DFT results

## intermetallic Sc2PtCuAl4 [Amm2]
r²SCAN results
lattice parameter a: 6.663 angstrom
lattice parameter b: 4.142 angstrom
cell parameter along the c axis: 9.718 angstrom
mass per unit volume: 5.653 g/cm^3
mean nearest-neighbor separation: 2.554 angstrom

## zirconium nickel silicide ZrNi2Si2 [I4/mmm], -2.25% biaxial strain in the (110) plane
r²SCAN results
lattice parameter a: 3.751 angstrom
cell parameter along the c axis: 9.425 angstrom
mass per unit volume: 6.637 g/cm^3
mean nearest-neighbor separation: 2.352 angstrom
shortest bond length from Ni to its first coordination sphere: 2.231 angstrom
d_max from Ni to its first coordination shell: 2.231 angstrom
experiment: unstrained ZrNi2Si2 (I4/mmm): a = 3.75, c = 9.68 Å (diffraction)

## C54 TiGe2 [Fddd], +1% biaxial strain in the (001) plane
r²SCAN results
lattice parameter a: 5.096 angstrom
lattice parameter b: 8.711 angstrom
cell parameter along the c axis: 8.700 angstrom
mass per unit volume: 6.643 g/cm^3
mean nearest-neighbor separation: 2.616 angstrom
shortest bond length from Ge to its first coordination sphere: 2.616 angstrom
experiment: TiGe2 (Fddd): a = 8.618, b = 5.037, c = 8.796 Å (powder XRD, on the paper's own axes); unstrained TiGe2 (TiSi2 type, Fddd): density = 6.69 g/cm³ (X-ray)

## tetradymite (Bi2Te2S)
r²SCAN+rVV10 results
lattice parameter a: 4.257 angstrom
cell parameter along the c axis: 30.43 angstrom
mass per unit volume: 7.357 g/cm^3
mean nearest-neighbor separation: 3.016 angstrom
shortest bond length from Bi to its first coordination sphere: 3.006 angstrom
d_max from Bi to its first coordination shell: 3.031 angstrom
experiment: a = 4.238, c = 29.589 Å (tetradymite), density = 7.3 g/cm³ (tetradymite, natural mineral)

## intermetallic V2W [P-3m1]
r²SCAN results
lattice parameter a: 4.259 angstrom
cell parameter along the c axis: 2.700 angstrom
mass per unit volume: 11.19 g/cm^3
mean nearest-neighbor separation: 2.611 angstrom
average distance between V and its 14 nearest neighbours: 2.813 angstrom

## YMoO3 [Pnma], +1.2% uniaxial strain along [001]
HSE results
remark: not the ground state
lattice parameter a: 5.745 angstrom
lattice parameter b: 7.806 angstrom
cell parameter along the c axis: 5.461 angstrom
mass per unit volume: 6.316 g/cm^3
mean nearest-neighbor separation: 2.131 angstrom
shortest bond length from Y to its first coordination sphere: 2.231 angstrom

## potassium lutetium iron oxide KLu2FeO6 [R-3]
r²SCAN results
lattice parameter a: 5.828 angstrom
cell parameter along the c axis: 13.94 angstrom
mass per unit volume: 6.573 g/cm^3
mean nearest-neighbor separation: 2.000 angstrom

## lithium magnesium tin selenide Li2MgSnSe4 [P2/m]
r²SCAN results
lattice parameter a: 6.701 angstrom
lattice parameter b: 3.887 angstrom
cell parameter along the c axis: 6.822 angstrom
mass per unit volume: 4.672 g/cm^3
mean nearest-neighbor separation: 2.706 angstrom
conventional unit cell angle β: 109.0 deg
experiment: Li2MgSnSe4 (orthorhombic): density = 3.867 g/cm³ (calculated from X-ray cell)

## SnGe6C [P3m1], +0.75% uniaxial strain along [0001]
r²SCAN results
lattice parameter a: 3.899 angstrom
cell parameter along the c axis: 13.12 angstrom
mass per unit volume: 5.443 g/cm^3
mean nearest-neighbor separation: 2.329 angstrom
shortest bond length from C to its first coordination sphere: 2.031 angstrom
d_max from C to its first coordination shell: 2.031 angstrom

## SnGe3 [Cm]
r²SCAN results
lattice parameter a: 7.241 angstrom
lattice parameter b: 4.181 angstrom
cell parameter along the c axis: 7.248 angstrom
mass per unit volume: 5.402 g/cm^3
mean nearest-neighbor separation: 2.510 angstrom
average distance between Ge and its 4 nearest neighbours: 2.546 angstrom

## 2H-WTe2, +0.8% uniaxial strain along [0001]
r²SCAN+rVV10 results
lattice parameter a: 3.537 angstrom
cell parameter along the c axis: 14.33 angstrom
mass per unit volume: 9.392 g/cm^3
mean nearest-neighbor separation: 2.723 angstrom
shortest bond length from Te to its first coordination sphere: 2.723 angstrom
d_max from Te to its first coordination shell: 2.723 angstrom
experiment: unstrained WTe2 (Pmn21): density = 9.43 g/cm³

## nickel boride NiB [Cmcm]
r²SCAN results
lattice parameter a: 2.918 angstrom
lattice parameter b: 7.311 angstrom
cell parameter along the c axis: 2.963 angstrom
mass per unit volume: 7.304 g/cm^3
mean nearest-neighbor separation: 1.935 angstrom
minimum distance from Ni to any other atom: 2.086 angstrom
experiment: a = 2.925, b = 7.396, c = 2.966 Å (diffraction, on the paper's own axes), density = 7.13 g/cm³ (CrB type)

## calcium indium oxide CaIn2O4 [Fd-3m]
HSE results
lattice parameter a: 9.268 angstrom
mass per unit volume: 5.568 g/cm^3
mean nearest-neighbor separation: 2.199 angstrom
shortest bond length from Ca to its first coordination sphere: 2.235 angstrom
d_max from Ca to its first coordination shell: 2.235 angstrom

## In2Ga4PAs5 [Pmm2], -1.2% uniaxial strain along [001]
HSE results
lattice parameter a: 4.103 angstrom
lattice parameter b: 12.30 angstrom
cell parameter along the c axis: 5.732 angstrom
mass per unit volume: 5.246 g/cm^3
mean nearest-neighbor separation: 2.455 angstrom
shortest bond length from Ga to its first coordination sphere: 2.374 angstrom

## SnGe3Si2N8 [R-3m]
r²SCAN results
lattice parameter a: 5.788 angstrom
cell parameter along the c axis: 14.29 angstrom
mass per unit volume: 6.067 g/cm^3
mean nearest-neighbor separation: 1.868 angstrom

## cesium actinium sulfide CsAcS2 [P6_3/mmc]
r²SCAN results
lattice parameter a: 4.473 angstrom
cell parameter along the c axis: 16.25 angstrom
mass per unit volume: 5.002 g/cm^3
mean nearest-neighbor separation: 3.164 angstrom

## infinite-layer SrCuO2 [P4/mmm], +2.4% uniaxial strain along [110]
r²SCAN results
lattice parameter a: 3.941 angstrom
cell parameter along the c axis: 3.433 angstrom
mass per unit volume: 5.705 g/cm^3
mean nearest-neighbor separation: 2.131 angstrom
shortest bond length from O to its first coordination sphere: 1.971 angstrom
d_max from O to its first coordination shell: 1.971 angstrom
experiment: unstrained SrCuO2 (Cmcm): density = 5.32 g/cm³ (single crystal, X-ray density); unstrained SrCuO2 (tetragonal, P4/mmm): a = 3.93, c = 3.43 Å

## intermetallic Cu3Al [P6_3/mmc]
r²SCAN results
lattice parameter a: 5.163 angstrom
cell parameter along the c axis: 4.178 angstrom
mass per unit volume: 7.492 g/cm^3
mean nearest-neighbor separation: 2.563 angstrom

## RbCsMgBrCl3 [I4mm], +1% biaxial strain in the (001) plane
HSE results
lattice parameter a: 5.138 angstrom
cell parameter along the c axis: 17.22 angstrom
mass per unit volume: 3.133 g/cm^3
mean nearest-neighbor separation: 2.825 angstrom
shortest bond length from Mg to its first coordination sphere: 2.460 angstrom
d_max from Mg to its first coordination shell: 2.692 angstrom

## yttrium scandium indium nitride YSc2In2N5 [R-3m], -1.5% biaxial strain in the (0001) plane
r²SCAN results
lattice parameter a: 3.263 angstrom
cell parameter along the c axis: 39.99 angstrom
mass per unit volume: 6.463 g/cm^3
mean nearest-neighbor separation: 2.295 angstrom
shortest bond length from Sc to its first coordination sphere: 2.258 angstrom
d_max from Sc to its first coordination shell: 2.286 angstrom

## Cs2Ca2SbAs [P4mm]
r²SCAN results
lattice parameter a: 5.309 angstrom
cell parameter along the c axis: 8.591 angstrom
mass per unit volume: 3.721 g/cm^3
mean nearest-neighbor separation: 3.316 angstrom
average distance between Sb and its 4 nearest neighbours: 3.151 angstrom

## intermetallic LaNi3Cu2 [P6/mmm]
r²SCAN results
lattice parameter a: 5.045 angstrom
cell parameter along the c axis: 3.931 angstrom
mass per unit volume: 8.470 g/cm^3
mean nearest-neighbor separation: 2.524 angstrom
average distance between La and its 18 nearest neighbours: 3.103 angstrom

## MoP2 [C2/m], -1.5% biaxial strain in the (001) plane
r²SCAN results
lattice parameter a: 8.351 angstrom
lattice parameter b: 3.122 angstrom
cell parameter along the c axis: 7.524 angstrom
mass per unit volume: 6.097 g/cm^3
mean nearest-neighbor separation: 2.374 angstrom
shortest bond length from P to its first coordination sphere: 2.179 angstrom
experiment: MoP2 (C2/m): c = 7.472 Å (X-ray diffraction, on the paper's own axes)

## lithium niobium oxide Li3NbO4 [I4/mmm], at 6 GPa
r²SCAN results
lattice parameter a: 4.071 angstrom
cell parameter along the c axis: 8.184 angstrom
mass per unit volume: 4.352 g/cm^3
mean nearest-neighbor separation: 1.988 angstrom
shortest bond length from Nb to its first coordination sphere: 1.906 angstrom
d_max from Nb to its first coordination shell: 2.035 angstrom